Calculated properties

- P4S6 in P21/c, (001) surface: r2SCAN+rVV10 surface energy 0.16 J/m2
- rhombohedral LuNaO2 in R-3m, No. 166, gap: HSE06, wavelength: 589, thickness: 500: r2SCAN with independent particles and HSE06's gap, at 589 nm refractive index at 589 nm, if that lies below the direct gap 1.86, birefringence at 589 nm, if that lies below the direct gap 0.095
- cubic GeTe3O8 in Ia-3, No. 206: r2SCAN meta-GGA bulk modulus 45 GPa
- (110) cubic IrBaP surface in P2_13, No. 198: r2SCAN+rVV10 work function 1.98 eV
- tetragonal gallium bismide (GaBi) in P4/nmm, No. 129: r2SCAN+rVV10 density 8.37 g/cm³, energy above competing phases 77 meV/atom, cohesive energy 2.71 eV/atom, states at Fermi level 0.31 per eV per atom
- orthorhombic NiKO2 in Pmmn, No. 59: r2SCAN+U volume 14.0 Å³/atom
- Ag2InGaTe3Se in P1, temperature: 900, bands: hse06, carriers: holes, doping: 19: r2SCAN's bands fitted to HSE06's (with spin-orbit coupling) band gap of the bands used, in HSE06 with spin-orbit coupling 0.89 eV
- rhombohedral AlBe16Pd4Li3 in R3m, No. 160: r2SCAN meta-GGA resistivity at 300 K of a square wire 8 nm wide in r2SCAN, with any correction for spin-orbit coupling 41.8 μΩ cm, Drude lifetime of the electrons at 300 K in r2SCAN, with any correction for spin-orbit coupling 19.7 fs, phonon-limited resistivity at 77 K by Ziman's formula in r2SCAN, with any correction for spin-orbit coupling 0.99 μΩ cm, plasma energy in r2SCAN, with any correction for spin-orbit coupling 3.74 eV, rise of the phonon-limited resistivity with temperature at 300 K 0.497 % per K, ratio of the highest to the lowest resistivity by direction in r2SCAN, with any correction for spin-orbit coupling 1.04
- (11-20) NiAs-type beryllium telluride surface in P6_3/mmc, No. 194: r2SCAN+rVV10 surface energy 0.24 J/m2
- (021) orthorhombic Cs2NO3Br surface in Pnma, No. 62: r2SCAN+rVV10 surface energy 0.27 J/m2
- AlTaO4 in I41md: r2SCAN meta-GGA density 7.30 g/cm³, energy above competing phases 42 meV/atom, cohesive energy 6.99 eV/atom [measured: AlTaO4 (alumotantite, Pbcn): density 7.47 g/cm³]
- spinel magnesium orthogermanate, temperature: 300: HSE06 hybrid DFT lattice thermal conductivity along c at 300 K by the Boltzmann equation in HSE06 31.35 W/(m K)
- orthorhombic neodymium oxide fluoride (NdOF) in Pnma, No. 62: r2SCAN+rVV10 formation energy -4.12 eV/atom [measured: NdOF (R-3m): formation enthalpy -1202 kJ/mol (powder, 298 K, oxide melt drop solution calorimetry)]
- hexagonal CoZrSb in P6_3mc, No. 186: r2SCAN meta-GGA magnetic moment 0.00 μB/atom
- rhombohedral Al3InSbAs3 in R3m, No. 160: r2SCAN meta-GGA formation energy -0.45 eV/atom
- hexagonal CoZr5Sb3 in P6_3/mcm, No. 193: DFT (PBEsol) volume 20.0 Å³/atom
- triclinic Al2Au2SrBa2O5 in P1, No. 1: G0W0 from r2SCAN (with r2SCAN's spin-orbit coupling added) calculated least direct gap by G0W0 with spin-orbit coupling 3.20 eV, calculated excess of the least direct gap over the band gap by G0W0 with spin-orbit coupling 0.09 eV
- tetragonal GaCu3Te2I2 in P-4m2, No. 115: Meep, on r2SCAN with the gap of HSE06 wire-grid extinction ratio at 248 nm 49.5 dB, wire-grid transmittance at 248 nm 40 %
- rhombohedral Be2Hf3C4 in R-3m, No. 166: r2SCAN meta-GGA phonon-limited resistivity at 300 K along the best direction in r2SCAN 13.11 μΩ cm, ratio of the highest to the lowest resistivity by direction in r2SCAN 1.60, phonon-limited resistivity at 77 K by Ziman's formula in r2SCAN 0.99 μΩ cm, rise of the phonon-limited resistivity with temperature at 300 K 0.528 % per K, Drude lifetime of the electrons at 300 K in r2SCAN 24.8 fs, plasma energy in r2SCAN 3.63 eV
- AgAlSi2P4 in Pmn21: HSE06+D3 magnetic moment 0.00 μB/atom
- monoclinic Ti2PoO6 in C2/m, No. 12: r2SCANh, of the electrons alone, at long wavelengths birefringence 0.148, refractive index 2.474
- Y2CoIrH12 in R-3m, (10-14) surface, no spin: r2SCAN meta-GGA ionization potential 6.32 eV
- CoNiBe2 in Pmc21, (120) surface: r2SCAN meta-GGA work function 4.94 eV
- tetragonal DyCaTe2 in P4/mmm, No. 123: r2SCAN, from the optical spectrum plasma energy of the free electrons 4.31 eV